Computed values

Cd₅Se₄Te (space group I4̄m2) by HSE06 -> calculated E_gap 1.3 eV; vs observed: CdSe0.8Te0.2 (alloy, P63mc): band gap 1.56 eV (film, optical absorption)
Al by LDA -> density of states N(E) averaged over approximately EF ± 0.2 eV 0.408 states/eV per atom
TiTa2Nb2N5 (space group C2/m), +3% biaxial strain in the (010) plane, other dimensions held by PBEsol -> density of states N(E) averaged over approximately EF ± 0.2 eV 0.375 states/eV per atom, E_strained − E_unstrained 41.29 meV per atom, mean biaxial stress (tension positive) 19.50 GPa
LiCuFeF₄ (space group P4₁22) by PBE+U -> largest on-site spin moment 3.780 Bohr magnetons
BiMnO₃ (space group R3) by r2SCAN (remark: not the ground state) -> ΔEf -1.7 eV per atom
L10 TiGa, +2.4% biaxial strain in the (001) plane, other dimensions held by PBEsol -> average nearest-neighbor distance 2.804 Å, shortest Ga nearest-neighbour distance 2.804 Å, longest Ga–X distance (X = first-shell neighbor) 2.846 Å
Cu₂SSe (space group P3m1) by r2SCAN+D4 (remark: doubtful: it includes the strain energy of another functional's geometry) -> ΔEf -0.2 eV per atom
SiGe₃S₈ (space group C2) by SevenNet-l3i5 (machine-learned potential) -> V/N 24 A^3/atom
hexagonal Na₃Sb by rVV10 (remark: doubtful: it includes the strain energy of another functional's geometry) -> ΔEf -0.5 eV per atom; vs observed: formation enthalpy -47.2 kcal/mol, or -0.512 eV/atom (Na3Bi type, 298 K)
TiTaC2 (space group R3m), +2% biaxial strain in the (0001) plane, other dimensions held by revPBE -> density of states N(E) averaged over approximately EF ± 0.2 eV 0.367 states/eV per atom, mean Fermi velocity ⟨vF⟩ 4.684 10⁵ m/s
cubic PbTiO₃ (space group Pm3̄m) by PBE -> compression modulus 172 GPa; vs observed: PbTiO3 (P4mm): bulk modulus 81.56 GPa
Ni2Cu3 (space group C2/m), -1.5% biaxial strain in the (001) plane by PBEsol -> V/N 11 A^3/atom
pyrochlore Lu₂Ti₂O₇ (space group Fd3̄m) by MACE-MPA-0 (machine-learned potential) -> V/N 11 A^3/atom
RuCoAl (space group I4mm) by PBE -> density of states N(E) averaged over approximately EF ± 0.2 eV 0.741 states/eV per atom, mean Fermi velocity ⟨vF⟩ 2.992 10⁵ m/s, spin polarization near EF 12.17 %, largest on-site spin moment 1.426 Bohr magnetons
SnSe, free-standing 2D crystal by HSE06@PBE -> electron affinity (EA) 3.2 eV
PbRe2O6 (space group R-3m), +1.2% uniaxial strain along [0001] by PET-MAD-S 1.6 (machine-learned potential) -> E_strained − E_unstrained 2.076 meV per atom, σ_uniaxial (tensile > 0) 4.431 GPa